Calculated properties

Compound, Symmetry, Case, lab value, Theory, Remark, Atomic volume [Å3/atom]
α-BFO, -, -3% biaxial strain in the (0001) plane, "unstrained BiFeO3 (R3c): volume = 12.36 Å³/atom (296 K, diffraction)", DFT (PBE), not the ground state, 11.9
Zn2GaAl3O8, Cm, -, -, DFT-LDA, -, 9.8
Ge3Si7, Imm2, -, -, r2SCAN meta-GGA, -, 20.8
GaAlPSb, Pmm2, -, -, r2SCAN+rVV10, -, 24.3
Mo4GaSe4S4, Cm, -0.75% uniaxial strain along [001], -, PET-OMat-S (machine-learned potential), -, 19.2
InGaO3 II, -, -1.5% biaxial strain in the (11-20) plane, unstrained InGaO3 (P63/mmc): volume = 11.42 Å³/atom (diffraction), DFT-LDA, -, 11.1
Mo3ReS8, Pmm2, -2% biaxial strain in the (010) plane, -, GFN1-xTB (tight binding), doubtful: it relaxed to a cell whose proportions differ from the given one's by over 8%, 17.1
Ba2TiZrO6, P4/mmm, -, -, DFT (PBEsol), -, 13.6
Ba2ZrSnO6, P4/mmm, -, -, DFT (PBEsol), -, 14.4
Sn3Ge3Si4, Imm2, +1.2% biaxial strain in the (100) plane, -, GFN1-xTB (tight binding), -, 25.9
GeSi7, P-4m2, -, -, DFT (PBE), -, 20.9
α-lithium aluminum oxide, R-3m, +2.4% uniaxial strain along [1-100], unstrained LiAlO2 (P41212): volume = 10.52 Å³/atom (diffraction), vdW-DF-C09, -, 8.4
Ba3In2O6, I4/mmm, -, volume = 17.29 Å³/atom (diffraction), DFT (PBEsol), -, 17.2
GeSiO4, C2, -, -, MACE-MPA-0 (machine-learned potential), -, 16.5
Hf3Zr2Se10, P-3m1, -, -, r2SCAN+rVV10, -, 25.4
Pb2SnSe3, Pmmm, at 4.5 GPa, -, MACE-MPA-0 (machine-learned potential), -, 24.1